Q: What does rigid-ion Morse (force field) give for cubic stannic oxide (space group No. 227)?
A: The mean atomic volume is 29 Å^3/atom.
Experiment gives SnO2 (P42/mnm) a volume of 11.92 Å³/atom (diffraction).

Q: What does GFN1-xTB (tight binding) give for hexagonal tungsten trisulphide (space group No. 191)?
A: The mean atomic volume is 28 Å^3/atom.